First-principles data

compound; symmetry; case; method; remark; result; experiment
orthorhombic Ga6NP5; Pmm2, no. 25; -; GFN1-xTB (tight binding); -; bulk modulus 71 GPa; -
monoclinic ordered InSe0.5S0.5; P2/m, no. 10; -; LDA; doubtful: it relaxed to a cell whose proportions differ from the given one's by over 8%; formation energy -0.54 eV/atom; -
HgZn2CdSSe3; Cm; -; LDA; -; hole mass (harmonic mean over directions) 0.126 m_e; -
orthorhombic MgHg2S3; Imm2, no. 44; -; PET-OMat-S (machine-learned potential); -; "lowest optical phonon at the zone centre (negative if imaginary) 28.78 cm⁻¹; mean lattice thermal conductivity at 300 K 1.352 W/(m K); mean lattice thermal conductivity at 300 K with a single isotope of each element 1.366 W/(m K)"; -
orthorhombic ordered Mg0.25Zn0.75S0.75Se0.25; Amm2, no. 38; -; r2SCAN; -; static dielectric constant 8.2; -
alpha-WCl6; -; at 8 gigapascals; r2SCAN+D3(BJ); without LO-TO splitting; highest zone-center phonon frequency 446 cm-1; WCl6 (R-3) at ambient pressure: highest zone-centre phonon 409 cm⁻¹ (powder, 295 K, FT-Raman)
Ga5AlP2As4; R3; +3.6% uniaxial strain along [1-100], other dimensions held; DD-r2SCANH; -; calculated band gap 1.39 eV; -
monoclinic WTa2S2Se4; Cm, no. 8; -; r2SCAN+D3(BJ); without LO-TO splitting; highest zone-center phonon frequency 399 cm-1; -
scheelite-type YVO4; -; [001] axis strained uniaxially by +1%; r2SCAN; -; "lattice constant a 5.015 Å; lattice constant c 11.31 Å; density 4.758 g/cm³; mean distance to the nearest neighbour 1.826 Å; shortest distance from V to its first shell of neighbours 1.722 Å; longest distance from V to its first shell of neighbours 1.722 Å"; "unstrained YVO4 (I41/a): a = 5.032, c = 11.233 Å (powder, synchrotron X-ray diffraction); unstrained YVO4 (zircon, I41/amd): density 4.23 g/cm³ (single crystal)"
orthorhombic BaSrMgAs2; Cmc21, no. 36; -; optB88-vdW; -; calculated band gap 1.01 eV; -
tetragonal Li2ZnAsS4; I-42m, no. 121; -; SG4; -; formation energy -0.60 eV/atom; -
monoclinic In2ZrF6; C2/m, no. 12; [100] axis strained uniaxially by +1%; PBEsol; -; static dielectric constant 24.3; -
tetragonal TiPtHg; P4/nmm, no. 129; -; PBEsol+DMFT; -; "largest lasting moment of a d shell in the paramagnet 0.231 μB; largest instantaneous moment of a d shell 1.626 μB; mass enhancement of the quasiparticles 1.190"; -
CoF3; R-3c; -; MACE-MPA-0 (machine-learned potential); -; volume 13.4 Å³/atom; volume 12.09 Å³/atom (diffraction)
tetragonal Rb2SeCl4IBr; I4mm, no. 107; +2.4% (110) biaxial strain; PBEsol; -; volume 31.5 Å³/atom; -
monoclinic Na2S5; C2/m, no. 12; -; r2SCAN; -; mean distance from the S site to its first shell of neighbours 2.723 Å; -